Ta₂Ru (space group Fmmm) by HISS -> atomic volume 16.3 Å3/atom
ScBC (space group P63/mmc) by r²SCAN+D3(BJ)-ATM -> atomic volume 8.9 Å3/atom
hcp elemental cadmium by LDA -> atomic volume 20.0 Å3/atom [experiment: volume 21.59 Å³/atom (diffraction)]
In₃Al₂PAs₄ (space group R3m) by HSE06 -> atomic volume 25.6 Å3/atom
Pb2Fe2OS2F2 (space group I4/mmm), -1% biaxial strain in the (001) plane by HISS -> atomic volume 16.5 Å3/atom
aluminium arsenide (AlAs), (111) in-plane biaxial strain of +1% by r2SCAN -> atomic volume 23.2 Å3/atom [experiment: unstrained AlAs (F-43m): volume 22.67 Å³/atom (diffraction)]
Zn₂GaBiO₆ (space group R3) by PBEsol -> atomic volume 11.1 Å3/atom
In₅NP₃As (space group R3m) by MACE-MPA-0 (machine-learned potential) -> atomic volume 24.9 Å3/atom
zircon-type lutetium(III) phosphate (space group I4₁/amd) by PET-OMAD-S (machine-learned potential) -> atomic volume 11.7 Å3/atom [experiment: volume 11.45 Å³/atom (diffraction)]
RuPt₃ (space group Pm3̄m) by HSE06 -> atomic volume 14.7 Å3/atom
zeta′-Au₅Sn, at a pressure of 15 GPa by r2SCAN -> atomic volume 16.8 Å3/atom [experiment: Au5Sn (R32) at ambient pressure: volume 17.88 Å³/atom (diffraction)]
CsK₂Cu₃As₂ (space group R3̄m) by TM -> atomic volume 24.6 Å3/atom
Ca₂MoO₅ (space group C2), at a pressure of 6 GPa by LDA -> atomic volume 13.3 Å3/atom
cubic TiS2 (space group Fd-3m) by WC -> atomic volume 18.7 Å3/atom [experiment: TiS2 (C2/m): volume 39.12 Å³/atom (diffraction)]
Ga3InN4 (space group R3m) by vdW-DF-cx -> atomic volume 12.7 Å3/atom
Bi₄O₇ (space group P1̄), (100) in-plane biaxial strain of +1.5% by SevenNet-l3i5 (machine-learned potential) -> atomic volume 16.3 Å3/atom [experiment: unstrained Bi4O7 (P-1): volume 15.47 Å³/atom (diffraction)]